formula; space group; system; measured; method; remark; result
CI5Y4; C2/m; -; -; r2SCAN+rVV10; -; average volume per atom 30 Å3/atom
antimony phosphate; P2_1/m; -; -; rev-vdW-DF2; -; average volume per atom 14 Å3/atom
2H β-gallium selenide; -; -; -; r2SCAN+rVV10; -; net magnetization 0.0 Bohr magnetons per atom
barium tin sulfide (BaSnS2); P2_1/c; -; band gap = 2.4 eV (monoclinic); hybrid DFT (HSE06); -; calculated minimum direct band gap 2.54 eV
Cu3P8Si5; Pmm2; -; -; DFT (r2SCAN); -; average volume per atom 18 Å3/atom
corundum-type titanium(III) oxide; R-3c; -; volume = 10.53 Å³/atom (diffraction); r2SCAN+rVV10, at 300 K with vibrations; -; phonon-corrected volume V at 300 K from the r2SCAN meta-GGA 10.34 Å3/atom
iron tin germanide (Fe6SnGe); P4/mmm; -; -; DFT (r2SCAN); -; net magnetization 2.0 Bohr magnetons per atom
orthorhombic barium iodide; Pnma; -; density = 5.15 g/cm³ (orthorhombic, 298 K), cohesive energy = 244.8 kcal/mol (298 K); r2SCAN+rVV10; -; "density ρ 5.19 g/cc; E_coh per atom 3.81 eV atom⁻¹"
Ga3SbSe2Br2; Imm2; -; -; hybrid DFT (HSE06); -; formation energy per atom -0.7 eV atom⁻¹
calcium platinum silicide (CaPtSi); P2_13; -; -; DFT (r2SCAN); -; net magnetization 0.0 Bohr magnetons per atom
Li3TlTiSe4; P-43m; -; -; r2SCAN+rVV10; -; formation energy per atom -1.2 eV atom⁻¹
intermetallic ZrTiAl6; Fm-3m; -; -; DFT (r2SCAN); -; formation energy per atom -0.4 eV atom⁻¹
Cu2BeZn; P4/mmm; wavelength: 800, thickness: 10; -; DFT (PBE); -; "CIELAB chroma C*_ab 36; integrated solar absorptance A_sol of an optically flat surface 21 %; visible light transmittance of a 10 nm thick film 61 %; spectral width of the hyperbolic region 0.00 eV"
scandium technetium aluminum germanide (Sc3TcAl3Ge2); P-62m; -; -; DFT (r2SCAN); -; "E_compound − E_competing phases 15 meV/atom; D(E_F) 0.42 per eV per atom"
barium lutetium bismuth oxide (Ba2LuBiO6); R-3; -; -; hybrid DFT (HSE06); -; "calculated minimum direct band gap 3.75 eV; density ρ 8.13 g/cc; E_compound − E_competing phases -90 meV/atom"
LuUC2; R-3m; -; -; DFT (PBEsol); -; formation energy per atom -0.3 eV atom⁻¹
Ruddlesden–Popper Li2Nb2O7Sr; Cmcm; -; -; hybrid DFT (HSE06); -; formation energy per atom -2.8 eV atom⁻¹
BrCl3Pb; P2_1/m; -; -; r2SCAN+rVV10; -; average volume per atom 28 Å3/atom
In2O9Si3Zr; P6_3/m; -; -; DFT (r2SCAN); -; "DOS effective mass of electrons m_de 2.83 m_e; smallest principal value of the conduction-band effective mass tensor 0.40 m_e; largest principal value of the conduction-band effective mass tensor 5.24 m_e; splitting between the lowest and next conduction bands at the conduction band minimum 0.53 eV; m*_DOS,h 1.45 m_e; effective hole mass m_h* along the direction of smallest mass 1.16 m_e"
tetragonal As2BaNi2; I4/mmm; -; -; r2SCAN, for the best-conducting or the mean polarisation; above a zero of ε1 at 1.68 eV that is too damped to count; E_pl of the lowest plasmon mode (best-conducting or average polarization) 12.85 eV
Li2CeN2; P-3m1; -; -; DFT (r2SCAN); -; E_compound − E_competing phases -145 meV/atom
Hg3Ge3Si5O17; P1; -; -; DFT (r2SCAN); -; formation energy per atom -2.2 eV atom⁻¹
langasite-type strontium gallium germanate; -; -; -; r2SCAN, of the electrons alone, at long wavelengths; -; "refractive index n 1.822; birefringence magnitude 0.017"
intermetallic TiNb10Cu; P3m1; -; -; DFT (r2SCAN); -; average volume per atom 17 Å3/atom
strontium palladium hydride (SrPd2H2); P6/mmm; -; -; DFT (r2SCAN); -; net magnetization 0.0 Bohr magnetons per atom
Br2GaOSc; Cmcm; -; -; r2SCAN+rVV10 with independent particles and HSE06's gap, at 589 nm; -; "optical birefringence at λ = 589 nm (provided ħω is below the direct bandgap) 0.050; sub-direct-gap refractive index n(589 nm) 2.28"
Hg3In2Se6; C2; -; -; optB86b-vdW; -; formation energy per atom -0.3 eV atom⁻¹
intermetallic CaNiCu2Zn2; Amm2; -; -; DFT (r2SCAN); -; "density ρ 6.47 g/cc; E_compound − E_competing phases 12 meV/atom; E_coh per atom 3.13 eV atom⁻¹; D(E_F) 0.44 per eV per atom"
lead bismuth oxide (PbBi2O4); Cmc2_1; -; -; DFT (PBE); -; "density ρ 7.85 g/cc; E_compound − E_competing phases 11 meV/atom; E_coh per atom 4.08 eV atom⁻¹"
AsO6ScSr2; Cmc2_1; -; -; DFT (r2SCAN); -; "optical dielectric constant 3.19; frequency of the softest optical mode at the Brillouin-zone center 64 cm⁻¹; highest Γ-point phonon frequency including LO–TO splitting 888 cm⁻¹; mean polar phonon frequency 183 cm⁻¹"
Tl6Si2O7; R-3; -; -; DFT (r2SCAN); -; "DOS effective mass of electrons m_de 0.73 m_e; smallest principal value of the conduction-band effective mass tensor 0.52 m_e; largest principal value of the conduction-band effective mass tensor 1.49 m_e; splitting between the lowest and next conduction bands at the conduction band minimum 0.59 eV; m*_DOS,h 6.09 m_e; effective hole mass m_h* along the direction of smallest mass 2.44 m_e"
radium palladium phosphide (RaPd2P2); P4/mmm; -; -; DFT (r2SCAN); -; net magnetization 0.0 Bohr magnetons per atom